| compound | symmetry | case | measured | method | remark | result |
|---|---|---|---|---|---|---|
| K2(N3)I | P4/mbm | - | - | r2SCAN | - | enthalpy of formation -0.69 eV atom⁻¹ |
| ZnZrN2 | R-3m | - | - | r2SCAN+D4 | - | density ρ 6.23 g/cm3; formation energy ΔEcp relative to the most competing phases 31 meV atom⁻¹ |
| thallium(I) tellurite | C2 | - | - | optB86b-vdW | - | density ρ 7.42 g/cm3 |
| lithium aluminum diselenide | I-42d | - | LiAlSe2 (Pna21): band gap 3.6 eV (powder, optical band gap) | HSE06 | - | calculated band gap 4.00 eV |
| KNaSn2O3 | R32 | - | - | r2SCAN | - | enthalpy of formation -1.57 eV atom⁻¹ |
| PdIBr | P21/c | - | - | rev-vdW-DF2 | - | magnetization M 0.00 μ_B/atom |
| Na2BaFeH6 | F-43m | - | - | r2SCAN | - | density ρ 3.56 g/cm3; formation energy ΔEcp relative to the most competing phases 25 meV atom⁻¹; cohesive energy (E_coh) 2.64 eV atom⁻¹ |
| Mg5HgGa3Al | R3m | - | - | PBE | - | enthalpy of formation -0.10 eV atom⁻¹ |
| TlInI2 | R-3m | - | - | r2SCAN+rVV10 | - | density ρ 5.71 g/cm3; formation energy ΔEcp relative to the most competing phases 39 meV atom⁻¹; cohesive energy (E_coh) 2.54 eV atom⁻¹ |
| protactinium(II) oxide | Pm-3m | - | - | r2SCAN | the magnetic order is undecided | largest atom-resolved magnetic moment 0.41 μB; magnetization 0.24 T; abs(P(EF)) 4 %; energy by which FM order is favored over the best competing order 2.1 meV per magnetic atom |
| Cs2TaSbO6 | P21/m | - | - | r2SCAN | - | density ρ 5.43 g/cm3; formation energy ΔEcp relative to the most competing phases 54 meV atom⁻¹; cohesive energy (E_coh) 5.12 eV atom⁻¹ |
| AuCu3-type LaBi3 | - | - | - | isotropic Eliashberg theory in PBEsol | - | isotropic Eliashberg Tc 2.6 K |
| CsTlSe | P3m1 | - | - | r2SCAN+rVV10 | - | enthalpy of formation -0.87 eV atom⁻¹ |
| Se5S | P2/c | - | - | rev-vdW-DF2 | - | enthalpy of formation 0.07 eV atom⁻¹ |
| LaIn3 | Pm-3m | - | band gap 0 eV (a metal, no gap) | r2SCAN+rVV10 | - | calculated band gap 0.00 eV |
| AgBr8 | C2/m | - | - | r2SCAN, for the best-conducting or the mean polarisation | - | first plasmon energy Ep (best-conducting or mean polarisation) 1.27 eV |
| Li3InP2 | I-42d | - | - | r2SCAN | - | static dielectric constant κ 13.3 |
| CaPtSi | P213 | - | - | r2SCAN+rVV10 | - | magnetization M 0.00 μ_B/atom |
| MnI2 | P-3m1 | - | density 5.04 g/cm³ (CdI2 type, from neutron lattice constants), cohesive energy 2.64 eV per atom (heats of formation) | r2SCAN+rVV10 | - | density ρ 5.12 g/cm3; formation energy ΔEcp relative to the most competing phases -313 meV atom⁻¹; cohesive energy (E_coh) 2.94 eV atom⁻¹ |
| Na2HfF6 | P-31m | gap: HSE06, wavelength: 589, thickness: 500 | - | an independent-particle absorption spectrum (r2SCAN, shifted to HSE06's gap) | - | calculated absorption onset offset E_onset − Eg 0.09 eV; real part of the complex refractive index at 589 nm 1.43; birefringence Δn at 589 nm 0.003 |
| LuGaH | Cmcm | - | - | r2SCAN+rVV10, for the best-conducting or the mean polarisation | - | first plasmon energy Ep (best-conducting or mean polarisation) 16.12 eV |
| Ni4BeB4 | Immm | - | - | r2SCAN | - | calculated band gap 0.00 eV |
| Rb6CdP | P3m1 | - | - | r2SCAN | - | density ρ 2.15 g/cm3; formation energy ΔEcp relative to the most competing phases 77 meV atom⁻¹; cohesive energy (E_coh) 1.24 eV atom⁻¹; electronic density of states at the Fermi level N(EF) 0.61 per eV per atom |
| BaPb2Cl6 | P-62m | - | - | HSE06 | - | calculated smallest direct gap 4.35 eV |